Calculations on Ga6P2As3Sb (Cm) with HSE06 hybrid DFT yield a formation enthalpy of -0.41 eV per atom.
Calculations on Te replacing B in Ni2B (I4/mcm, #140) (1 in 8) with MS-B86bl (remark: doubtful: it includes the strain energy of another functional's geometry) yield an energy of substitution of 3.83 eV.
With HSE06 hybrid DFT, we obtain for a (110)-oriented ZnSnBi2 surface (I-42d, #122) (4.6 Å film) a calculated band gap of 0.73 eV.
With HSEsol, we obtain for Co3AlSi5 (C2/c) a calculated band gap of 0.00 eV.
Calculations on neutral vanadium on the W site (next to 4 S and 2 Se) in W3VS7Se (Pm, #6) (24-atom cell, from the pure elements) with rSCAN (remark: doubtful: it includes the strain energy of another functional's geometry) yield an energy of formation of -0.15 eV.
With r2SCAN meta-GGA, we obtain for vanadium replacing Si in Li2CdSiS4 (I-4, #82) (1 in 4) a total spin moment ms of the cell of 1 μ_B and a largest on-site spin moment of 0.938 μ_B.
Calculations on La2Sn5 (P2/m, #10) with vdW-DF2 yield an electronic density of states near the Fermi level (within about 0.4 eV) of 0.513 states/eV per atom.
Calculations on a sheet of PtOF2 with HSE06 hybrid DFT yield a calculated maximum gap around the Fermi energy of 2.472 eV and a calculated HOMO-LUMO gap of 2.472 eV.
Calculations on CoPd8 (I4/mmm) with r2SCAN-L yield a magnetic moment per atom of 0.53 Bohr magnetons per atom.
With optB88-vdW, we obtain for In6AlGaSe6S2 (P1, #1) a calculated band gap of 0.77 eV.
Calculations on a neutral Nb interstitial in LaNbSi3 (P63/mmc) (30-atom cell) with r2SCAN meta-GGA yield a maximum atomic displacement in the host lattice of 0.791 angstrom.
With SevenNet-0 (machine-learned potential), we obtain for the (11-20) surface of YScAu2Ga2 (P-3m1) (8.8 Å film) an E_surf of 0.98 J/m2.
Calculations on Y2Cu3Al2 (C2/m) with PET-MAD-S 1.6 (machine-learned potential) yield a G_Hill of 36.17 GPa, a VRH-averaged elastic modulus E of 93.95 GPa, a highest zone-center phonon frequency of the computed cell of 304.2 cm-1, an isotropic Poisson ratio (VRH) of 0.299, an isotropic aggregate VP of 4.785 km/s and a vt (polycrystal) of 2.563 km/s.
Calculations on NbWSi2C4 (P3m1, #156) with r2SCAN meta-GGA yield a mean atomic volume of 11.8 Å³ per atom.
With r2SCAN meta-GGA, we obtain for the neutral Li interstitial in RbCuCl3 (C2/c, #15) (40-atom cell) (remark: doubtful: the cell, or its vacuum, may be too small for this result) a maximum atomic displacement in the host lattice of 2.404 angstrom.
In experiments on undoped ZnSiAs2 (I-42d), the band gap is 1.7 eV. Calculations on Nb replacing Zn in chalcopyrite ZnSiAs2 (I-42d, #122) (10% Nb) with HISS (remark: doubtful) yield a calculated maximum gap around the Fermi energy of 0.796 eV.
Calculations on Pt replacing Ni in Fe4NiAl5 (P4/mmm, #123) (1 in 4) with PBEsol+DMFT yield a largest local d moment surviving at long times in the paramagnet of 0.692 μ_B and a maximum instantaneous local moment of a d shell of 1.767 μ_B.
With DFT-LDA, we obtain for Cd replacing Ga (site 1 of 2) in ScInGaN3 (C2/m, #12) (1 in 4) (remark: doubtful: it includes the strain energy of another functional's geometry) an energy of substitution of 2.81 eV.
Calculations on the (10-10) surface of CoPt2 (P-62m) (18.9 Å film) with HISS yield a magnetic moment per atom of 1.01 Bohr magnetons per atom.
Calculations on the (110) surface of MgHfIr2 (P4/mmm) (11.4 Å film) with PET-MAD-S 1.6 (machine-learned potential) yield an E_surf of 2.15 J/m2.
With DFT-LDA, we obtain for Ta replacing Ca in CaLaCo4 (F-43m, #216) (1 in 4) an electronic density of states near the Fermi level (within about 0.4 eV) of 1.376 states/eV per atom, a near-EF spin polarization of -14.27 %, a total spin moment ms of the cell of 2.761 μ_B and a largest on-site spin moment of 0.307 μ_B.
Calculations on a sheet of FeWO4Cl (P4/nmm) (1 layer) with HISS (remark: not the ground state) yield a magnetic moment per atom of 0.71 Bohr magnetons per atom.
Calculations on Ta6WMo5 (C2/m, #12) with optPBE-vdW yield an electronic density of states near the Fermi level (within about 0.4 eV) of 0.731 states/eV per atom.
With MS-PBEl, we obtain for La5YIn6 (Immm, #71) (remark: doubtful: it includes the strain energy of another functional's geometry) a formation enthalpy of -0.59 eV per atom.